DFT results

At the PET-OMAD-S (machine-learned potential) level, monoclinic Si₂Ge₂C (Cm) shows a lowest optical phonon frequency at Γ (imaginary shown as negative) of 77.95 1/cm. According to r²SCAN, trigonal GaYN₂ (P3m1) has a lowest optical phonon frequency at Γ (imaginary shown as negative) of 123.4 1/cm. In the lab, Si3N4 (γ, spinel, Fd-3m) shows a band gap of 5.05 eV (direct). At the GGA-PBE level, β-Si₃N₄ shows a calculated lowest direct bandgap of 4.474 eV. According to DFT-LDA, rhombohedral Pb₃Sn₃WO₁₂ (R3) has a calculated lowest direct bandgap of 2.249 eV. According to GGA-PBEsol, orthorhombic Mo₂IrCu (Pmm2) has a formation energy per atom of -0.06 eV atom⁻¹. According to HSE, tetragonal Pb₃ZrSn₂O₉ (P4mm) (with the lattice vectors of Pb₃ZrTi₂O₉) has a calculated lowest direct bandgap of 3.993 eV. According to r²SCAN, a 2D sheet of ScTe₃ has a ⟨dNN⟩ of 2.802 Å, a z_max − z_min of the atomic positions of 7.154 Å, a lattice constant a of 3.760 Å, a b of 6.078 Å and a ⟨d⟩ from the Sc site to its 8 NNs of 3.045 Å. According to r²SCAN, orthorhombic CrTaO₄ (Pmn2₁) (AFM, alternating (001) planes) (remark: doubtful: it includes the strain energy of another functional's geometry) has an E − E(FM start) of 4.19 meV per Cr atom. At the PET-OMat-S (machine-learned potential) level, a 2D sheet of NbS₂ (with the lattice vectors of VS₂) (remark: without LO-TO splitting) shows a top zone-centre optical mode of 430 1/cm. At the PET-OMat-S (machine-learned potential) level, rhombohedral Cd₅Hg₃S₇Se (R3m) shows a formation energy per atom of -0.45 eV atom⁻¹. At the PET-OMAD-S+D3(BJ) (machine-learned potential) level, orthorhombic In₂SbAs (Pmm2) shows a volume per atom of 30.3 Å³/atom. At the GGA-PBEsol level, orthorhombic Fe₂Co (Fmmm) (-0.75% equibiaxial strain in (010)) shows a calculated bandgap of 0.00 eV. According to HSEsol, rhombohedral PbSnAs₂ (R3m) (remark: doubtful: the step to a band edge, which was taken from another method's bands, may not hold here) has a calculated bandgap of 0.72 eV. At the GGA-PBEsol level, monoclinic Ta₃VO₁₀ (Pm) (biaxially strained by +1.6% in the (001) plane, cell otherwise fixed) shows a hole effective mass (harmonic mean over directions) of 2.327 m₀. According to PBE+U, monoclinic TbV₇O₁₂ (C2/m) has a lattice constant a of 10.59 Å, a b of 7.640 Å, a unit-cell parameter c of 7.515 Å and a ∠(a, c) of the conventional cell of 134.1 deg. At the DFT-LDA level, cubic MnLi (Pm-3m) (remark: doubtful) shows an electronic density of states near the Fermi level (within about 0.4 eV) of 1.153 states/eV per atom. At the PBE+D3(BJ) level, monoclinic SnSSe (C2/m) (ε_[010] = -1%, uniaxial) (remark: doubtful) shows a hole effective mass (harmonic mean over directions) of 0.387 m₀. According to DFT-LDA, wurtzite HgTe (P63mc) (-1.5% biaxial strain in the (11-20) plane) has an elastic strain energy of 3.028 meV atom⁻¹ and a direction-averaged in-plane stress σip (positive for tension) of -0.935 GPa. In experiments on LiPb (Pm-3m), the volume is 21.84 Å³/atom (diffraction). At the PET-MAD-S 1.6 (machine-learned potential) level, beta-LiPb (Pm-3m) shows a volume per atom of 22.3 Å³/atom. According to PW91, TaVO5 (Pmn21) (remark: doubtful: it includes the strain energy of another functional's geometry) has a formation energy per atom of -2.54 eV atom⁻¹. Measurements on unstrained AlF3 (R-3c) find a band gap of 11.0 eV (approximate value). At the r²SCAN level, cubic AlF₃ (+2% equibiaxial strain in (001)) shows a calculated lowest direct bandgap of 9.171 eV. At the optB88-vdW level, monoclinic InCu₇O₄ (C2/m) (+2.4% equibiaxial strain in (001)) shows a hole effective mass (harmonic mean over directions) of 1.231 m₀, an elastic strain energy of 1.164 meV atom⁻¹ and a direction-averaged in-plane stress σip (positive for tension) of 0.659 GPa. At the GGA-PBE level, HfZrSiGe (Pmma) shows a theoretical density of 8.249 g/cm^3, a ⟨dNN⟩ of 2.740 Å, a lattice constant a of 7.580 Å, a b of 3.945 Å, a unit-cell parameter c of 4.987 Å and a ⟨d⟩ from the Zr site to its 12 NNs of 3.017 Å. At the GGA-PBE level, Ga3AlN4 (Amm2) (+2% uniaxial strain along [010], other dimensions held) shows a hole effective mass (harmonic mean over directions) of 0.450 m₀.